First-principles data

With PBE0-1/3, we obtain for MgBeHg4Se6 (P3m1) a computed smallest direct gap of 1.511 eV.
Calculations on Ag5Se2Cl (C2/m) with r²SCAN0 yield a computed smallest direct gap of 3.312 eV.
With DFT-HSE06, we obtain for fergusonite YNbO4 (C2/c) a computed smallest direct gap of 5.380 eV. When it is measured, the band gap is 4.4 eV (transmittance).
With DFT-HSE06, we obtain for MgPb2Hg2Te5 (Imm2) a computed smallest direct gap of 1.397 eV.
Calculations on GaBN2 (Aem2) with DFT-HSE06 yield a computed smallest direct gap of 4.623 eV.
Calculations on C8H8BrNO2 (P21) with HSE06+D3(BJ) yield a computed smallest direct gap of 3.510 eV.
With HSE06+D3, we obtain for ICl3 (P-1) (at 1 GPa) a computed smallest direct gap of 2.824 eV and a hole mass (harmonic mean over directions) of 1.941 m_e.
Calculations on Ge2CdBr6 (P-31m) with DFT-HSE06 yield a computed smallest direct gap of 3.332 eV.